Simulation summary

At the r2SCAN, Reuss's bound at 300 K level, HoVO4 (I4_1/amd) shows a bulk modulus of 142 GPa. In experiments on it, the bulk modulus is 143 GPa (powder, high-pressure X-ray diffraction in argon).

At the MS2 level, rock-salt RbI (Fm-3m) shows a bulk modulus of 11 GPa. Measurements on it find a bulk modulus of 10.5 GPa (rock-salt).

According to DFT (r2SCAN), RhAs3 (Im-3) has a bulk modulus of 128 GPa. In experiments on RhAs3 (Im-3), the bulk modulus is 130 GPa (skutterudite).

At the optB88-vdW level, alpha-Al2O3 (R-3c) shows a bulk modulus of 239 GPa. In experiments on Al2O3 (R-3c), the bulk modulus is 250 GPa (corundum).

At the HSE06+D3 level, calcite-type CoCO3 (remark: D3 may have made this false) shows a bulk modulus of 136 GPa. In the lab, it shows a bulk modulus of 125 GPa.

At the DFT (r2SCAN) level, BiCuOSe (P4/nmm) shows a bulk modulus of 86 GPa. Experimentally, it has a bulk modulus of 83 GPa (powder, synchrotron XRD in diamond anvil cell).

According to hybrid DFT (HSE06), pyrite-type PtAs2 has a bulk modulus of 161 GPa. In the lab, it shows a bulk modulus of 220 GPa (high-pressure equation of state).

According to PBE+D3, α-Sn (Fd-3m) has a bulk modulus of 39 GPa. Measurements on Sn (Fd-3m) find a bulk modulus of 42.5 GPa (semiconducting form).